Computed values

1. Bi2RuFeO6 (P4/mmm), at 20 GPa: r2SCAN meta-GGA unit-cell parameter a 5.418 Å, lattice parameter c 3.793 Å, density 10.01 g/cc, mean nearest-neighbour distance 2.060 Å, smallest first-neighbour distance of bismuth 2.696 Å, longest Bi–neighbour distance in the first coordination sphere 2.709 Å
2. AgFe2SbTe4 (Aem2): GGA-PBEsol unit-cell parameter a 8.704 Å, unit cell dimension b 8.779 Å, lattice parameter c 12.14 Å, density 6.100 g/cc, mean nearest-neighbour distance 2.575 Å, smallest first-neighbour distance of iron 2.499 Å
3. GdPdBi (F-43m): GGA-PBEsol unit-cell parameter a 6.665 Å, density 10.61 g/cc, mean nearest-neighbour distance 2.886 Å [measured: a = 6.68 Å (single crystal, XRD on crystal facets)]
4. In3AlP3As (P3m1), (0001) in-plane biaxial strain of -0.75%: HSE06 hybrid DFT unit-cell parameter a 4.089 Å, lattice parameter c 13.62 Å, density 4.539 g/cc, mean nearest-neighbour distance 2.488 Å, smallest first-neighbour distance of aluminum 2.371 Å, longest Al–neighbour distance in the first coordination sphere 2.461 Å
5. WS2 (P-6m2), (0001) in-plane biaxial strain of -0.75%: HSE06+D3 unit-cell parameter a 3.120 Å, lattice parameter c 19.44 Å, density 7.540 g/cc, mean nearest-neighbour distance 2.386 Å, smallest first-neighbour distance of tungsten 2.386 Å, longest W–neighbour distance in the first coordination sphere 2.386 Å [measured: unstrained WS2 (tungstenite, P63/mmc): density = 7.7325 g/cm³ (X-ray)]
6. Ti3VN4 (Cmmm): r2SCAN meta-GGA unit-cell parameter a 5.937 Å, unit cell dimension b 8.416 Å, lattice parameter c 2.979 Å, density 5.591 g/cc, mean nearest-neighbour distance 2.101 Å, smallest first-neighbour distance of titanium 2.102 Å
7. Cd8SeS3Te4 (Pm): HSE06 hybrid DFT unit-cell parameter a 7.658 Å, unit cell dimension b 4.421 Å, lattice parameter c 14.70 Å, density 5.368 g/cc, mean nearest-neighbour distance 2.659 Å, lattice angle β of the conventional cell 100.0 degrees
8. TiTaCr2N4 (Pmm2), at 4.5 gigapascals: r2SCAN meta-GGA (remark: doubtful) unit-cell parameter a 3.009 Å, unit cell dimension b 4.249 Å, lattice parameter c 5.915 Å, density 8.538 g/cc, mean nearest-neighbour distance 2.081 Å, average nearest-neighbor distance at the 6-coordinate Ta site 2.140 Å
9. C6H2Cl2O4 (P21/c), at 1.5 gigapascals: r2SCAN+D3(BJ) unit-cell parameter a 7.419 Å, unit cell dimension b 5.434 Å, lattice parameter c 9.413 Å, density 2.200 g/cc, mean nearest-neighbour distance 1.259 Å, smallest first-neighbour distance of hydrogen 0.994 Å [measured: C6H2Cl2O4 (P21/c): a = 7.534 Å (single crystal, 100 K, single-crystal X-ray diffraction, on the paper's own axes)]
10. CdHfO3 (R-3), at 6 gigapascals: r2SCAN meta-GGA unit-cell parameter a 5.470 Å, density 8.894 g/cc, mean nearest-neighbour distance 2.059 Å, average nearest-neighbor distance at the 6-coordinate Hf site 2.074 Å
11. MoNi5 (P-62m), at 5 gigapascals: r2SCAN meta-GGA unit-cell parameter a 4.338 Å, lattice parameter c 4.042 Å, density 9.817 g/cc, mean nearest-neighbour distance 2.473 Å, smallest first-neighbour distance of molybdenum 2.504 Å, longest Mo–neighbour distance in the first coordination sphere 2.513 Å
12. NbNi2Zn3 (P4/mmm): r2SCAN meta-GGA unit-cell parameter a 2.822 Å, lattice parameter c 9.792 Å, density 8.654 g/cc, mean nearest-neighbour distance 2.528 Å